Calculations on HfTiWPd (space group P4mm) (on the lattice of HfTiNbPd) with r²SCAN yield a mean distance to the nearest neighbour of 2.804 Å and a mean distance from the W site to its 14 nearest neighbours of 3.008 Å. With r²SCAN+rVV10, we obtain for MoTeSe (space group Cm, #8) a hole mass (harmonic mean over directions) of 1.202 m_e and a highest zone-centre vibration of the computed cell of 323.0 cm⁻¹. Calculations on zirconium nickel silicide (ZrNiSi2) (space group P4/nmm, #129) with DFT-LDA yield a volume of 15 Å³/atom. Calculations on Hf4ZrS9Te (space group P3m1, #156) with HSE06+D3(BJ) yield a volume of 22 Å³/atom. Calculations on In2GaAlAs4 (space group P3m1) with HSE yield a lowest optical phonon at the zone centre (negative if imaginary) of 40.43 cm⁻¹. With r²SCAN, we obtain for In3Al2P5 (space group Imm2) a lattice constant a of 4.047 Å, a lattice constant b of 20.24 Å, a lattice constant c of 5.733 Å, a density of 3.913 g/cm³ and a mean distance to the nearest neighbour of 2.426 Å. Calculations on ordered In0.25Ga0.75Sb (space group R3m, #160) with PET-MAD-S 1.6 (machine-learned potential) yield a lowest optical phonon at the zone centre (negative if imaginary) of 33.57 cm⁻¹, a mean lattice thermal conductivity at 300 K of 14.67 W/(m K), a lattice thermal conductivity across the c axis at 300 K of 16.31 W/(m K) and a mean lattice thermal conductivity at 300 K with a single isotope of each element of 14.84 W/(m K). Calculations on BaCuSiGe2 (space group I4mm) with DFT-LDA yield a formation energy of -0.4 eV/atom. With MS-B86bl, we obtain for Si4C3Ge (space group Pmm2, #25) (biaxially strained by -1% in the (001) plane) a volume of 12 Å³/atom. With B1WC, we obtain for lead magnesium tin selenide (Pb2MgSnSe4) (space group P2/m, #10) (remark: doubtful: the k-points may have missed a band edge, or a crossing of bands) a calculated band gap of 0.5 eV. Calculations on intermetallic Ti3Mo (space group Amm2, #38) with PET-OMat-S (machine-learned potential) yield a bulk modulus of 127 GPa. Calculations on intermetallic Zr2TiSn (space group P4/mmm, #123) with PBEsol+DMFT yield a largest lasting moment of a d shell in the paramagnet of 0.366 μB, a largest instantaneous moment of a d shell of 1.677 μB and a mass enhancement of the quasiparticles of 1.125. With r²SCAN+SOC, we obtain for Hf4SiC2As (space group P-6m2) (on the lattice of Ti4SiC2As) a density of states within about 0.2 eV of the Fermi level of 0.288 states/eV per atom. Calculations on intermetallic Ta2TiCo9 (space group P-3m1, #164) (biaxially strained by +1.5% in the (0001) plane) with GGA-PBEsol yield a lowest optical phonon at the zone centre (negative if imaginary) of 100.6 cm⁻¹. With HSE, we obtain for WTi3Si4 (space group Pmm2) a calculated band gap of 0.0 eV. With HSE, we obtain for magnesium yttrium fluoride (MgY2F8) (space group C2/m, #12) a calculated smallest direct gap of 9.577 eV. With MACE-MPA-0 (machine-learned potential), we obtain for chromium sulfide (CrS) (space group P63/mmc, #194) (remark: not the ground state) a lowest optical phonon at the zone centre (negative if imaginary) of 91.67 cm⁻¹. With HSE, we obtain for Mg2ZnAl6 (space group C2/m) a formation energy of 0.0 eV/atom. Calculations on YPd2Al (space group P63/mmc) with HSE yield a lowest optical phonon at the zone centre (negative if imaginary) of 73.37 cm⁻¹. With PET-OMat-S (machine-learned potential), we obtain for Y4ScAl5 (space group P4/mmm) an elastic constant C44 of 69.78 GPa, a Poisson's ratio (Hill average) of 0.278, a longitudinal speed of sound in a polycrystal of 5.332 km/s, a transverse speed of sound in a polycrystal of 2.955 km/s and an elastic Debye temperature of 347.1 K. With r²SCAN, we obtain for ordered Ge0.5Si2.5C (space group Pmm2, #25) (+3.6% uniaxial deformation along [100]) a lattice constant a of 3.455 Å, a lattice constant b of 3.597 Å, a lattice constant c of 9.769 Å, a density of 3.243 g/cm³, a mean distance to the nearest neighbour of 2.108 Å and a shortest distance from Si to its first shell of neighbours of 1.970 Å. With GGA-PBEsol, we obtain for intermetallic VRuAgZn (space group F-43m, #216) a magnetic moment of 0.2 μB/atom. Calculations on SiW (space group P4/nmm, #129) with GGA-PBEsol yield a density of states within about 0.2 eV of the Fermi level of 0.229 states/eV per atom, a mean Fermi velocity of 4.890 10⁵ m/s, a Drude plasma energy (mean over directions) of 3.356 eV, a Drude plasma energy (in the basal plane) of 3.342 eV, a Drude plasma energy (along c) of 3.385 eV and a resistivity times mean free path, ρλ (mean over directions) of 25.81 10⁻¹⁶ Ω m². Calculations on aluminum antimonide (AlSb) (P = 1 GPa) with r²SCAN yield a volume of 29 Å³/atom. Experimentally, AlSb (F-43m) at ambient pressure has a volume of 28.86 Å³/atom (diffraction). Calculations on intermetallic Pt2SnPb (space group P-6m2, #187) with HISS yield a volume of 21 Å³/atom. Calculations on Ta3NbPt (space group Cm) with GGA-PBEsol yield a bulk modulus of 222 GPa. Calculations on intermetallic La2Ag3Zn (space group Cm, #8) with AM05 (remark: doubtful: it includes the strain energy of another functional's geometry) yield a formation energy of -0.3 eV/atom. Calculations on Ag2Sc2SSe3 (space group C2, #5) with PET-OMat-S (machine-learned potential) yield a volume of 27 Å³/atom. With GGA-PBEsol, we obtain for CuHg2GaTe3S (space group Cm) (+3.6% biaxial strain in the (001) plane) a lattice constant a of 8.796 Å, a lattice constant b of 8.877 Å, a lattice constant c of 7.296 Å, a density of 6.886 g/cm³, a mean distance to the nearest neighbour of 2.499 Å and a shortest distance from Te to its first shell of neighbours of 2.586 Å. With r²SCAN, we obtain for barium tin manganese oxide (Ba2SnMnO6) (space group Fm-3m, #225) (remark: not the ground state) a largest spin moment on one atom of 2.639 μB. With r²SCAN, we obtain for CaPtGaAl2 (space group I4mm) a formation energy of -0.8 eV/atom. With DD-RSH-CAM, we obtain for SiS2 (space group P42/nmc, #137) (lattice parameters set to GeS2 values) a calculated smallest direct gap of 3.441 eV.